Computed values

Q: What does DFT-PBEsol give for Cu4MnSe4 (copper manganese selenide) in I-42m (at a pressure of 4 GPa)?
A: The volume is 18 Å3/atom.

Q: What does EAM (force field) give for Ti3Mo2Cu intermetallic in P4/mmm?
A: The volume is 16 Å3/atom.

Q: What does DFT-PBEsol give for K2Na2PbO4 (potassium sodium lead oxide) in C2/m?
A: The volume is 17 Å3/atom.

Task: estimate the PET-OMat-S+D3(BJ) (machine-learned potential) result for sulvanite copper niobium sulfide.
Answer: volume 20 Å3/atom
Experiment gives it a volume of 20.80 Å³/atom (294 K, diffraction).

Task: estimate the DFT-r2SCAN result for ZnZr3Ti2 in P4/mmm.
Answer: volume 20 Å3/atom

Q: What does DFT-HSE06 give for Al3Ga2P2Sb3 in R3m (at a pressure of 6 GPa)?
A: The volume is 24 Å3/atom.

Task: estimate the r2SCAN+D3(BJ)+SOC result for Zr2Ir intermetallic in I4/mmm.
Answer: volume 19 Å3/atom

Q: What does SevenNet-l3i5 (machine-learned potential) give for Cu2LaGeSi in I4mm?
A: The volume is 18 Å3/atom.

Q: What does DFT-r2SCAN give for LuCuGe in P63mc?
A: The volume is 18 Å3/atom.

Q: What does PET-OMAD-S+D3(BJ) (machine-learned potential) give for Ga6P2As3Sb in P-4m2?
A: The volume is 22 Å3/atom.

Task: estimate the DFT-HSE06 result for CdZn3O2S2 in C2 (+2% equibiaxial strain in (001)).
Answer: volume 17 Å3/atom

Task: estimate the DFT-r2SCAN result for Ga2AlAs3 in C222.
Answer: volume 23 Å3/atom